Computed values

Q: What does rev-vdW-DF2 give for Cu (Fm-3m)?
A: The incompressibility is 148 GPa.
In experiments on Cu (Fm-3m), the bulk modulus is 137 GPa (fcc).

Q: What does LDA give for rhombohedral PrAlO3?
A: The volume is 10.4 Å3/atom.
Measurements on it find a volume of 10.78 Å³/atom (diffraction).

Q: What does PBEsol give for trigonal CoBr2 (P-3m1)?
A: The elastic tensor component C33 is 8.2 GPa, the elastic tensor component C44 is 1.6 GPa and the elastic tensor component C66 is 26.1 GPa.

Task: estimate the PET-MAD (a learned potential that was trained on r2SCAN), at its own relaxed structure and not DFT's result for tetragonal Ta5Si3.
Answer: volume 15.8 Å3/atom
When it is measured, the volume is 15.44 Å³/atom (diffraction).

Q: What does optB86b-vdW give for 2-MnP4?
A: The cell parameter a is 5.106 Å, the unit-cell parameter b is 5.821 Å, the cell length c is 5.854 Å, the α is 107.28 deg, the β is 115.92 deg and the γ is 93.91 deg.
Experiment gives MnP4 (P-1) a = 5.861, b = 5.104, c = 5.836 Å (diffraction, on the paper's own axes).

Task: estimate the optB86b-vdW result for ceria (CeO2) (Fm-3m).
Answer: incompressibility 183 GPa
Measurements on CeO2 (Fm-3m) find a bulk modulus of 230 GPa (fluorite, pressure derivative 4, diamond anvil cell compression).

Q: What does BEEF-vdW give for orthorhombic TiOBr (Pmmn)?
A: The cell parameter a is 3.538 Å, the unit-cell parameter b is 3.856 Å and the cell length c is 8.894 Å.
When it is measured, a = 3.485 Å (short in-plane axis, on the paper's own axes).

Task: estimate the PBE result for tetragonal Th3Si2 (P4/mbm).
Answer: ΔE_f -0.67 eV/atom
As measured, it has a formation enthalpy of -0.5906 eV/atom (tetragonal, 298 K).

Task: estimate the vdW-DF2 result for CrB-type NbB.
Answer: sound velocity, longitudinal 8.07 km/s, shear wave velocity 4.92 km/s and Debye temperature 707 K
Experiment gives it a Debye temperature of 566 K (0 K).

Q: What does BLYP give for cubic LaV2Al20 (Fd-3m)?
A: The volume is 17.6 Å3/atom.
Measurements on it find a volume of 16.99 Å³/atom (diffraction).

Q: What does revTPSS give for hexagonal V2GeC (P6_3/mmc)?
A: The volume is 11.6 Å3/atom.

Task: estimate the r2SCAN0 result for orthorhombic RuGa2 (Fddd).
Answer: ΔE_f -0.63 eV/atom
When it is measured, the formation enthalpy is -123 kJ/mol, or -0.4249 eV/atom (powder, high-temperature direct synthesis calorimetry).

Task: estimate the BLYP result for cubic HgCr2Se4 (Fd-3m).
Answer: ΔE_f -0.42 eV/atom

Q: What does PBE+U give for spinel CoCr2O4 (Fd-3m) (remark: of the electrons alone, at long wavelengths)?
A: The index of refraction is 2.39 and the optical anisotropy Δn is 0.000.

Q: What does HSE06 give for tetragonal LaCoGe3 (I4mm)?
A: The spin magnetic moment of Co is 0.00 μ_B.

Q: What does vdW-DF-cx give for 2H-MoSe2 (P63/mmc)?
A: The cell parameter a is 3.281 Å and the cell length c is 12.918 Å.
Experiment gives it a = 3.292, c = 12.936 Å (X-ray diffraction).

Q: What does G₀W₀@r2SCAN give for cubic Cs2TeI6 (Fm-3m) (geometry optimized at the r²SCAN+rVV10 level)?
A: The calculated direct gap E_g^dir is 2.74 eV.

Q: What does r2SCAN give for Nb2C (Pnma)?
A: The energy of cohesion is 7.42 eV/atom.
In experiments on Nb2C (hexagonal, P63/mmc), the cohesive energy is 8.1 eV per atom (atomization energy from thermochemical data at 298 K).

Q: What does PBE0 give for scheelite SrWO4?
A: The ω_max(Γ) with LO-TO splitting is 956 cm-1.

Q: What does PBE0 give for clausthalite (PbSe)?
A: The cell parameter a is 6.167 Å.
When PbSe (Fm-3m) is measured, a = 6.122 Å (cubic).

Q: What does PBEsol with its own U and V give for orthorhombic YFeO3 (r2SCAN+U relaxed structure)?
A: The calculated VBM–CBM gap is 3.27 eV.
Experiment gives it a band gap of 2.6 eV.

Q: What does r2SCAN+D4 give for rhombohedral Bi2Te3 (R-3m) (remark: without LO-TO splitting)?
A: The highest phonon wavenumber at q = 0 (without LO–TO splitting) is 145 cm-1.
As measured, it has a highest zone-centre phonon of 134 cm⁻¹ (tetradymite, Raman spectroscopy).

Q: What does r2SCAN+rVV10 give for cubic HoIr (Pm-3m) (remark: in its own antiferromagnetic order; 4f moments left out)?
A: The net magnetic moment μ is 0.00 Bohr magnetons per atom.

Q: What does r2SCAN0 give for Li2EuGeS4 (I-42m)?
A: The calculated direct gap E_g^dir is 3.34 eV.